Simulation summary

PbTiF₆ (Fm3̄m) by HSE -> theoretical bandgap energy 5.41 eV
Hf₂Zr₂O (P4/mmm) by SevenNet-0 (machine-learned potential) -> VRH shear modulus G 56.48 GPa, Hill-averaged Young's modulus 151.1 GPa, elastic tensor component C11 214.0 GPa, elastic tensor component C12 119.8 GPa, elastic tensor component C13 118.9 GPa, elastic tensor component C33 261.4 GPa
La₄Sc₂O₉ (Cm) by GGA-PBEsol -> volume 15.8 Å^3/atom
KTaN2 (I-42d) by GGA-PBEsol -> static εr 12.0
MgZn₂O₃ (Cc) by WC -> theoretical bandgap energy 1.57 eV [expt.: MgZn2O3 (alloy, P63mc): band gap 3.99 eV (film, optical transmission)]
In2GaAlO6 (P-6m2), at 10 GPa by GGA-PBEsol -> lowest zone-center optical phonon frequency (negative if imaginary) 89.63 cm-1, c-axis κ_lat at 300 K 27.23 W/(m·K)
LaEuPo₂ (P4/mmm) by HSE -> volume 36.9 Å^3/atom
Y2CuGa (Fm-3m) by PET-OMat-S (machine-learned potential) -> VRH shear modulus G 31.82 GPa, Hill-averaged Young's modulus 82.07 GPa, elastic tensor component C11 96.59 GPa, elastic tensor component C12 49.33 GPa, elastic tensor component C44 38.83 GPa, Poisson's ratio νH in the Hill approximation 0.290